Simulation summary

formula  symmetry  case  method  result  observed
Cr3PbO7  P21/m  -  PBE+U  lattice parameter a 6.459 angstrom; cell parameter along the b axis 3.800 angstrom; cell length c 10.80 angstrom; conventional unit-cell parameter β 97.80 °  -
Ni2Ta  I4/mmm  pressurized to 9 GPa  DFT (PBE)  lattice parameter a 3.130 angstrom; cell length c 7.809 angstrom; density 12.95 g/cm3; ⟨d_NN⟩ 2.566 angstrom; shortest Ni nearest-neighbour distance 2.564 angstrom; longest Ni bond length in the first coordination shell 2.610 angstrom  Ni2Ta (I4/mmm) at ambient pressure: a = 3.154, c = 7.905 Å (diffraction)
Pd2GeIn  C222  pressurized to 10 GPa  r2SCAN meta-GGA  lattice parameter a 2.909 angstrom; cell parameter along the b axis 8.519 angstrom; cell length c 5.208 angstrom; density 10.30 g/cm3; ⟨d_NN⟩ 2.581 angstrom; shortest Pd nearest-neighbour distance 2.561 angstrom  -
AlGaP2  R3m  -  DFT (PBE)  lattice parameter a 3.896 angstrom; cell length c 19.08 angstrom; density 3.151 g/cm3; ⟨d_NN⟩ 2.384 angstrom  -
AlNb4C3 MAX phase  -  uniaxial [1-100] strain of +1.5%  DFT (PBEsol)  lattice parameter a 3.153 angstrom; cell length c 24.01 angstrom; density 7.046 g/cm3; ⟨d_NN⟩ 2.268 angstrom; shortest C nearest-neighbour distance 2.149 angstrom; longest C bond length in the first coordination shell 2.253 angstrom  unstrained AlNb4C3 (P63/mmc): a = 3.13, c = 24.121 Å (powder, X-ray diffraction), density = 7.06 g/cm³ (theoretical density from lattice parameters)
PtPdSi2  Pmn21  +1.6% biaxial strain in the (100) plane  DFT (PBEsol)  lattice parameter a 3.466 angstrom; cell parameter along the b axis 5.650 angstrom; cell length c 6.103 angstrom; density 9.938 g/cm3; ⟨d_NN⟩ 2.442 angstrom; shortest Si nearest-neighbour distance 2.435 angstrom  -
MoTaS3Se  P3m1  under biaxial strain of +3% in the (0001) plane  PBE+D3(BJ)  lattice parameter a 3.357 angstrom; cell length c 12.02 angstrom; density 6.397 g/cm3; ⟨d_NN⟩ 2.478 angstrom; shortest Ta nearest-neighbour distance 2.480 angstrom; longest Ta bond length in the first coordination shell 2.482 angstrom  -
CrReO4  C2/m  -  PBE+U  lattice parameter a 9.418 angstrom; cell parameter along the b axis 5.765 angstrom; cell length c 4.756 angstrom; conventional unit-cell parameter β 92.30 °  a = 9.348, b = 5.697, c = 4.612 Å (X-ray powder diffraction, on the paper's own axes)
TaLaBa2O6  R-3  under biaxial strain of -2% in the (0001) plane  DFT (PBEsol)  lattice parameter a 6.014 angstrom; cell length c 15.07 angstrom; density 7.288 g/cm3; ⟨d_NN⟩ 2.162 angstrom; shortest Ba nearest-neighbour distance 2.654 angstrom; relative change in the (0001) interplanar spacing 2.505 %  -
GaAlNAs  P3m1  -1% biaxial strain in the (0001) plane  DFT (PBE)  lattice parameter a 3.573 angstrom; cell length c 18.11 angstrom; density 4.620 g/cm3; ⟨d_NN⟩ 2.098 angstrom; shortest As nearest-neighbour distance 2.348 angstrom; longest As bond length in the first coordination shell 2.515 angstrom  -
rhombohedral perovskite AlBiO3  -  pressurized to 2.5 GPa  DFT (PBE)  lattice parameter a 5.394 angstrom; cell length c 13.34 angstrom; density 8.418 g/cm3; ⟨d_NN⟩ 1.983 angstrom; mean distance d_avg of the 6 nearest atoms from the Al site 1.934 angstrom  AlBiO3 (R3c) at ambient pressure: a = 5.375, c = 13.391 Å (powder); AlBiO3 (perovskite, R3c) at ambient pressure: density = 8.201 g/cm³ (from unit-cell volume)
NbLa3O7  Cmcm  -  DFT (PBE)  lattice parameter a 11.19 angstrom; cell parameter along the b axis 7.626 angstrom; cell length c 7.825 angstrom; density 6.183 g/cm3; ⟨d_NN⟩ 2.168 angstrom  a = 11.167, b = 7.629, c = 7.753 Å (diffraction, on the paper's own axes)
YLi2  Fd-3m  -  DFT-LDA  lattice parameter a 8.053 angstrom; density 2.614 g/cm3; ⟨d_NN⟩ 3.011 angstrom  -
K2Br3  R-3c  pressurized to 6 GPa  DFT (PBEsol)  lattice parameter a 8.216 angstrom; cell length c 13.55 angstrom; density 3.997 g/cm3; ⟨d_NN⟩ 2.954 angstrom; shortest Br nearest-neighbour distance 2.992 angstrom; longest Br bond length in the first coordination shell 3.013 angstrom  -
CrMo5Zr2N8  P2/m  pressurized to 6 GPa  r2SCAN meta-GGA  lattice parameter a 4.954 angstrom; cell parameter along the b axis 2.894 angstrom; cell length c 11.30 angstrom; density 8.466 g/cm3; ⟨d_NN⟩ 2.137 angstrom; shortest N nearest-neighbour distance 2.058 angstrom  -
SnZn2SiN4  Pc  -  DFT (PBE)  lattice parameter a 5.314 angstrom; cell parameter along the b axis 6.604 angstrom; cell length c 5.555 angstrom; density 5.684 g/cm3; ⟨d_NN⟩ 1.901 angstrom; conventional unit-cell parameter β 90.14 °  -
V2InAgO6  P4/mmm  pressurized to 4 GPa  DFT (PBEsol)  lattice parameter a 3.736 angstrom; cell length c 7.503 angstrom; density 6.670 g/cm3; ⟨d_NN⟩ 2.014 angstrom; shortest V nearest-neighbour distance 1.831 angstrom; longest V bond length in the first coordination shell 1.920 angstrom  -
AlIn3Y2N6  Pmm2  pressurized to 4 GPa  DFT (PBEsol)  lattice parameter a 3.256 angstrom; cell parameter along the b axis 4.653 angstrom; cell length c 9.759 angstrom; density 7.112 g/cm3; ⟨d_NN⟩ 2.255 angstrom  -
Cd5S4Se  I-4m2  -  DFT (PBEsol)  lattice parameter a 4.164 angstrom; cell length c 29.39 angstrom; density 5.013 g/cm3; ⟨d_NN⟩ 2.540 angstrom  -
Mn2La2O3Se2  I4/mmm  ferromagnetic  DFT (PBE)  lattice parameter a 4.147 angstrom; cell length c 19.11 angstrom; density 5.999 g/cm3; ⟨d_NN⟩ 2.379 angstrom  Mn2La2O3Se2 (I4/mmm): a = 4.139 Å (powder, 295 K, combined X-ray and neutron Rietveld refinement)
CsRbSnI6  F-43m  -1.5% biaxial strain in the (111) plane  DFT (PBEsol)  lattice parameter a 11.43 angstrom; density 4.895 g/cm3; ⟨d_NN⟩ 3.117 angstrom; shortest Sn nearest-neighbour distance 2.863 angstrom; longest Sn bond length in the first coordination shell 2.863 angstrom; relative change in the (111) interplanar spacing 0.905 %  -
TiMoCN  P3m1  -0.5% uniaxial strain along [0001]  DFT (PBE)  lattice parameter a 2.955 angstrom; cell length c 5.459 angstrom; density 6.831 g/cm3; ⟨d_NN⟩ 2.153 angstrom; shortest Mo nearest-neighbour distance 2.169 angstrom; longest Mo bond length in the first coordination shell 2.239 angstrom  -
Ta2MoWS8  P3m1  pressurized to 3 GPa  PBE+D3(BJ)  lattice parameter a 3.199 angstrom; cell length c 23.34 angstrom; density 7.212 g/cm3; ⟨d_NN⟩ 2.423 angstrom; shortest Ta nearest-neighbour distance 2.437 angstrom; longest Ta bond length in the first coordination shell 2.442 angstrom  -
WTaTe4  -  2D sheet  DFT (PBEsol)  lattice parameter a 3.555 angstrom; cell parameter along the b axis 6.164 angstrom; ⟨d_NN⟩ 2.737 angstrom; vertical height h between the lowest and highest atoms 3.822 angstrom; shortest W nearest-neighbour distance 2.723 angstrom; longest W bond length in the first coordination shell 2.743 angstrom  -